First-principles data

TbGdOs₂Sn₄ (space group Immm, No. 71)
functional: PBE+U
formation energy from the elements: -0.26 eV per atom

HfSnSi2O8 (space group I-4m2), +4.5% shear strain between [100] and [001]
functional: PBE
mean nearest-neighbour distance: 1.715 Å
distance from tin to the closest atom in its first coordination shell: 2.105 Å
distance from Sn to its farthest first-shell neighbor: 2.402 Å

K2BaGeO4 (space group I-4), at 3 GPa
functional: PBEsol
mean atomic volume: 17.8 Å3/atom

ordered TlCl₀.₇₅Br₀.₂₅ (space group Pmmm, No. 47)
functional: PBE
mean atomic volume: 30.9 Å3/atom

PdS2 (space group Pbca), +1.6% biaxial strain in the (010) plane, other dimensions held
functional: optB88-vdW
density of electronic states g(E) within roughly 0.4 eV on either side of the Fermi level: 0.193 states/eV per atom

Pb₂TiSnO₆ (space group Pmm2, No. 25), constrained to the Ba₂TiSnO₆ lattice
functional: GW (G0W0 from PBE)
calculated minimum vertical band gap: 3.228 eV

CsBMo2O8 (space group P-3m1)
functional: HSE06@PBE
calculated minimum vertical band gap: 5.201 eV

diniobium pentoxide (Nb₂O₅) (space group C2/m, No. 12)
functional: PET-OMat-S (machine-learned potential)
softest optical mode frequency at q = 0 (negative if unstable): 71.66 cm^-1

MnCoPd3Ni3 (space group P4mm)
functional: PET-OMat-S (machine-learned potential)
mean atomic volume: 12.9 Å3/atom

Hf₂NbCN₂ (space group Immm, No. 71)
functional: r²SCAN+rVV10
calculated energy band gap: 0.00 eV

ZrTa7Si8 (space group Pmmm)
functional: PBE
density of electronic states g(E) within roughly 0.4 eV on either side of the Fermi level: 0.403 states/eV per atom

Zr₃CrN₄ (space group Pm3̄m, No. 221)
functional: PBE
net spin moment: 0.40 μB/atom

RuNiGe₂ (space group Pmc2₁, No. 26), +1.2% (001) biaxial strain
functional: PBEsol
calculated energy band gap: 0.00 eV

ordered Hg₀.₂Zn₀.₈S₀.₆Se₀.₄ (space group Cm, No. 8)
functional: WC
formation energy from the elements: -0.62 eV per atom

Si₃Ge₂C₃ (space group Cmm2, No. 35)
functional: GFN1-xTB (tight binding)
mean atomic volume: 14.3 Å3/atom

B₄N₃As (space group Imm2, No. 44)
functional: PBE+D3(BJ)
mean atomic volume: 10.9 Å3/atom

Sc₃GaO₆ (space group R3, No. 146)
functional: PBE
remark: doubtful
reciprocal of the direction-averaged inverse hole effective mass: 1.443 mₑ

AlInO₃ (space group R3c, No. 161), under uniaxial strain of -4.5% in the [112̄0] direction, other dimensions fixed
functional: HSE06@PBE
calculated minimum vertical band gap: 4.481 eV

copper monobromide (CuBr) (space group Pa3̄, No. 205), 6 GPa
functional: PBE
mean atomic volume: 19.3 Å3/atom
measured: CuBr (F-43m) at ambient pressure: volume = 23.03 Å³/atom (diffraction)

dipotassium hexaiodoplatinate (K₂PtI₆) (space group Fm3̄m, No. 225)
functional: PET-MAD-S 1.6 (machine-learned potential)
mean atomic volume: 39.4 Å3/atom
measured: K2PtI6 (P4/mnc): volume = 37.90 Å³/atom (diffraction)

TiSeN₂S (space group I4̄m2, No. 119)
functional: PBE
formation energy from the elements: 0.05 eV per atom

InGaSeTe (space group Ima2)
functional: MACE-MPA-0 (machine-learned potential)
softest optical mode frequency at q = 0 (negative if unstable): -38.81 cm^-1

antimonic oxide (Sb₂O₅) (space group Cmmm, No. 65)
functional: MACE-MPA-0 (machine-learned potential)
mean atomic volume: 14.2 Å3/atom
measured: Sb2O5 (C2/c): volume = 11.37 Å³/atom (diffraction)

Na3NbS4 (space group P-43m)
functional: PBEsol
calculated energy band gap: 2.86 eV

InAl2Bi3 (space group I-4m2)
functional: PET-MAD-S 1.6+D3(BJ) (machine-learned potential)
G_VRH: 22.39 GPa
Hill-averaged Young's modulus: 57.41 GPa
second-order elastic constant C11: 79.26 GPa
second-order elastic constant C12: 19.15 GPa
second-order elastic constant C13: 33.96 GPa
second-order elastic constant C33: 62.74 GPa

ordered Ta₀.₅Nb₀.₅P (space group P6̄m2, No. 187)
functional: r2SCAN
remark: doubtful: it includes the strain energy of another functional's geometry
formation energy from the elements: -1.06 eV per atom

GaBNAs (space group R3m)
functional: PBEsol
remark: without LO-TO splitting
highest-frequency Γ mode without LO–TO splitting: 906 cm^-1

ordered Sn₀.₅Ge₀.₅C₇ (space group P4̄m2, No. 115), +1% (001) biaxial strain
functional: HSE06
calculated minimum vertical band gap: 2.754 eV

CaCdHg6S8 (space group P-42m)
functional: GLLB-SC
electron effective mass m*: 0.10 mₑ

TaMoN2 (space group P3m1)
functional: vdW-DF-C09
mean atomic volume: 12.4 Å3/atom

Li₂GaVO₄ (space group C2/m, No. 12)
functional: PBEsol
average V-site bond length (6 nearest neighbors): 2.014 Å

ordered In₀.₂₅Ga₀.₇₅S (space group P3m1, No. 156)
functional: LDA
reciprocal of the direction-averaged inverse hole effective mass: 0.325 mₑ